| formula | space group | system | functional | remark | result |
|---|---|---|---|---|---|
| monoclinic Nb5Mo5Si6(1 1 1) surface | Cm | - | r2SCAN | - | E_surf 2.53 J/m2 |
| Bi2O2(SO4) | C2/c | interstitial F | r2SCAN, against HSE06's band edges | - | E_C − E_D 2.70 eV; acceptor level above the VBM 1.33 eV; min(E_T − E_V, E_C − E_T) for the deepest defect level 1.33 eV |
| CaGeVO4 | Pnma | - | r2SCAN+U | - | compression modulus 110 GPa |
| RhSn | P213 | (100) surface | RPBE | - | H adsorption energy (RPBE) 0.02 eV; OH adsorption energy (RPBE) 0.46 eV; RPBE adsorption energy of H relative to that of OH -0.44 eV |
| orthorhombic Mg3MoN4 | Pmn21 | - | r2SCAN | - | E_form of the lowest-energy stoichiometric antisite pair 3.93 eV |
| trigonal SrZnO2 (strontium zincate) | P3121 | - | the study of doping limits (r2SCAN, against HSE06's band edges) | - | n-type pinning energy below the CBM 0.30 eV |
| orthorhombic Y6GaS4 | Cmcm | - | r2SCAN+rVV10 | - | magnetization M 0.00 μ_B/atom |
| tetragonal YMgSn2 | I-42m | - | r2SCAN | - | ρ_calc 5.82 g/cm3; formation energy ΔE_cp relative to the most competing phases -7 meV atom⁻¹; cohesion energy 3.65 eV per atom; density of states at the Fermi level 0.19 per eV per atom |
| tetragonal Mn4Fe2Ga3 | I4/mmm | - | r2SCAN | - | highest magnetic moment on any atom 3.45 μ_B; net magnetization 0.00 T; absolute value of the spin polarization at E_F 0.00 %; energy change from FM to the most stable non-FM ordering -11 meV per magnetic atom |
| orthorhombic ZrMoGe | Pnma | - | r2SCAN+rVV10 | - | rigidity modulus 99 GPa; Young's modulus of elasticity 252 GPa |
| triclinic La11V4O26(0 1 0) surface | P-1 | - | r2SCAN | on (010), next to La and O | DFT-r2SCAN reaction barrier for H2 dissociation from the adsorbed molecular precursor 0.62 eV; E_a(H2(g) dissociative adsorption, r2SCAN) 0.515 eV; DFT-r2SCAN transition-state energy for bond cleavage in H2 0.51 eV |
| orthorhombic Ho2Te3 (diholmium tritelluride) | Fddd | - | HSE06 | 4f levels left out | theoretical band-gap energy 1.09 eV |
| MgZn2O3 | Cmc21 | - | HSE06 | - | magnetization M 0.00 μ_B/atom |
| stannite Cu2CdSiTe4 | - | - | r2SCANh | - | atomic volume 27.9 Å³/atom |
| tetragonal ZnBeGe2N4 | I-4 | - | a hybrid's calculation of manganese's light (HSE06 ΔSCF on r2SCAN+U's structure, scaled to measurement) | - | Mn²⁺ emission energy 2.016 eV |
| triclinic Zr3SnO8 | P1 | neutral missing Zr atom, zirconium chemical potential at its upper limit | r2SCAN | - | defect formation energy 15.34 eV |
| monoclinic CdGeO3 (cadmium metagermanate) | C2/c | - | r2SCAN | - | compression modulus 108 GPa |
| rhombohedral Ca13Au7 | R-3 | - | r2SCAN | - | magnetization M 0.00 μ_B/atom |
| monoclinic Hf5ZrN6 | C2/m | - | r2SCAN | - | atomic volume 11.7 Å³/atom |
| tetragonal CuCd2GaS4 | I-42m | - | HSE06 | - | enthalpy of formation -0.73 eV per atom |
| Sr2Pb(AsO4)2 | R-3m | (10-11) surface | PBEsol | - | IP 5.09 eV |
| monoclinic CuAs2O6 | C2/m | - | r2SCAN+U+rVV10 | - | magnetization M 0.00 μ_B/atom |
| Li2NiSnO4 | P2/m | - | r2SCAN+U | - | ρ_calc 5.43 g/cm3; formation energy ΔE_cp relative to the most competing phases 20 meV atom⁻¹ |
| orthorhombic KAgS | Pnma | - | r2SCAN | - | rigidity modulus 6 GPa; Young's modulus of elasticity 17 GPa |
| orthorhombic BaRh2Zn3 | Cmcm | - | r2SCAN+rVV10 | - | ρ_calc 7.83 g/cm3; formation energy ΔE_cp relative to the most competing phases -8 meV atom⁻¹; cohesion energy 3.57 eV per atom; density of states at the Fermi level 0.37 per eV per atom |
| hexagonal Sc2Co12P7 | P-6 | - | r2SCAN | - | ρ_calc 7.09 g/cm3; formation energy ΔE_cp relative to the most competing phases 1 meV atom⁻¹; cohesion energy 4.93 eV per atom; density of states at the Fermi level 0.35 per eV per atom |
| monoclinic Zn8NiTa15N32 | C2 | - | r2SCAN | - | rigidity modulus 90 GPa; Young's modulus of elasticity 234 GPa |
| tetragonal Sr2RhO4 (distrontium rhodate) | I41/acd | (0 0 1) facet | RPBE | - | OH adsorption energy (RPBE) 0.88 eV |
| monoclinic Ba5SnMo4O18 | C2 | - | DD-r2SCANH with spin-orbit coupling | - | smallest vertical gap relative to the band gap E_g, both from DD-r2SCANH 0.00 eV |
| monoclinic Mg8Tl(3 3 -1) surface | C2/m | - | r2SCAN | - | electron work function 3.64 eV |
| hexagonal MgNb2B6 | P6/mmm | - | r2SCAN | - | compression modulus 250 GPa |
| 4H-germanium | - | - | the study of doping limits (r2SCAN, against HSE06's band edges) | - | n-type pinning energy below the CBM -0.57 eV; E_F − E_V at the p-type doping limit -1.66 eV; lower of the two doping limits, each measured into the gap from its band edge -1.66 eV |